Calculated properties

RPA@r2SCAN run on Nb3Cr (P4/mmm) finished: ΔH_f = 0.05 eV/atom
DFT-LDA run on Mg5Se3Te2 (R3m, no. 160) (remark: doubtful: it includes the strain energy of another functional's geometry) finished: ΔH_f = -1.05 eV/atom
PET-OMat-S (machine-learned potential) run on NiAs-type PtSn (P63/mmc, no. 194) finished: ΔH_f = -0.58 eV/atom; vs measured: formation enthalpy -117 kJ/mol (give or take 0.022, at 298 K, by direct calorimetry)
GGA-PBEsol run on Y6WO12 (R-3, no. 148) finished: ΔH_f = -3.43 eV/atom; vs measured: formation enthalpy -6694 kJ/mol